## silica (C2)
Tersoff (force field) results
V/N: 18.7 Å^3/atom
experimental value: SiO2 (P3221): volume = 12.57 Å³/atom (diffraction)